Calculated properties

1. AlBN2 (space group Pmc21), +1% biaxial strain in the (001) plane: r2SCANh theoretical electronic band gap 5.4 eV
2. scheelite-type strontium tungstate, +1.5% [110] uniaxial strain: DFT-PBEsol theoretical electronic band gap 4.4 eV
3. F$_{8}$Mo$_{2}$O (space group C2/m, #12): DFT-HSE06 (remark: doubtful: the cells may be in different spin or electronic states, so their differences needn't come from the stated change) theoretical electronic band gap 1.7 eV
4. Al$_{8}$Pd$_{3}$Pt (space group Pm$\bar{3}$m, #221): DFT-HSE06 theoretical electronic band gap 0.0 eV
5. CdMgPbSe4Zn (space group #82): HSE12s theoretical electronic band gap 1.9 eV
6. Ge$_{2}$Ta$_{2}$Y (space group I4/mmm, #139): DFT-HSE06 theoretical electronic band gap 0.0 eV
7. GaSF (space group R3m), at 6 GPa: HSE06+D3 theoretical electronic band gap 4.9 eV
8. AgB$_{2}$CuO$_{4}$ (space group C2, #5): r2SCAN+D3(BJ) theoretical electronic band gap 2.0 eV
9. H$_{6}$OsTh (space group R$\bar{3}$m, #166), at a pressure of 4 GPa: PBEsol0 (remark: doubtful: the step to a band edge, which was taken from another method's bands, may not hold here) theoretical electronic band gap 3.9 eV
10. orthorhombic nickel germanide, -3% [010] uniaxial strain: DFT (LDA) theoretical electronic band gap 0.0 eV
11. Cd$_{3}$MgSe$_{4}$ (space group P$\bar{4}$3m, #215): DD-r2SCANH theoretical electronic band gap 2.3 eV
12. HfN$_{2}$STi (space group I4mm, #107), (001) biaxial strain, ε = +0.5%: DFT-HSE06 theoretical electronic band gap 1.7 eV
13. HfPtS$_{6}$Zr (space group P3m1, #156), under biaxial strain of +2.25% in the (0001) plane, other dimensions fixed: r2SCAN+D3(BJ) theoretical electronic band gap 1.0 eV
14. CHf$_{3}$N$_{3}$Zr (space group I4mm, #107), constrained to the Hf$_{3}$TiCN$_{3}$ lattice: DFT-HSE06 theoretical electronic band gap 0.0 eV
15. palladium monotelluride (space group Cmcm, #63): HSE12 theoretical electronic band gap 0.0 eV; vs expt.: PdTe (NiAs type, P63/mmc): band gap = 0 eV (a metal, no gap)
16. chalcopyrite magnesium silicon phosphide (space group I$\bar{4}$2d, #122), +3% axial strain along [100] at fixed cross-section: GLLB-SC theoretical electronic band gap 2.5 eV; vs expt.: unstrained MgSiP2 (chalcopyrite, I-42d): band gap = 2.34 eV (UV-vis-NIR transmittance)
17. Ag$_{2}$GaInSe$_{4}$ (space group I$\bar{4}$, #82): DFT-HSE06 theoretical electronic band gap 1.2 eV; vs expt.: AgGa0.5In0.5Se2 (alloy, I-42d): band gap = 1.4 eV (optical transmission edge)
18. Cd$_{2}$RhScZn$_{2}$ (space group Imm2, #44): DFT-HSE06 theoretical electronic band gap 0.2 eV
19. AcScWO6 (space group P312): mTASK theoretical electronic band gap 4.4 eV
20. Li3Ta2BiO9 (space group P-3m1): HSE12 theoretical electronic band gap 4.0 eV
21. BiCdCs (space group P4/nmm, #129): HSE12s theoretical electronic band gap 0.0 eV
22. CuNiScSn (space group F$\bar{4}$3m, #216), constrained to the ScPtNiSn lattice: DFT-r2SCAN theoretical electronic band gap 0.0 eV
23. Zr2Co2FeNi (space group C2/m): PBEsol+DMFT theoretical electronic band gap 0.0 eV
24. F$_{6}$PdSn (space group R$\bar{3}$m, #166): PBEsol0 theoretical electronic band gap 3.0 eV
25. AlB$_{2}$GaP$_{4}$ (space group Amm2, #38), (001) biaxial strain, ε = -1%: DFT-r2SCAN theoretical electronic band gap 0.9 eV
26. Ag$_{2}$AuZn (space group I4/mmm, #139): r2SCAN+rVV10+SOC theoretical electronic band gap 0.0 eV
27. CdFO$_{2}$Sb (space group P2$_{1}$/m, #11), (100) biaxial strain, ε = -0.5%: RS-DDH theoretical electronic band gap 3.9 eV
28. 2H-MoTe2 (space group P63/mmc), +1.2% shear strain between [11-20] and [0001]: DFT (LDA) theoretical electronic band gap 0.7 eV; vs expt.: unstrained MoTe2 (2H, P63/mmc): band gap = 1.0 eV
29. S$_{2}$SeTeTi$_{2}$ (space group P3m1, #156): DFT (LDA) theoretical electronic band gap 0.0 eV
30. Br$_{4}$PbZn (space group P2/m, #10): r2SCAN+D3(BJ) theoretical electronic band gap 3.0 eV
31. MoPd$_{4}$ (space group R$\bar{3}$m, #166), (0001) biaxial strain, ε = -1.5%: DFT (LDA) theoretical electronic band gap 0.0 eV
32. Cs2TeI6 (space group Fm-3m): HSE06@PBE theoretical electronic band gap 2.0 eV; vs expt.: optical gap = 1.59 eV (UV-vis reflectance)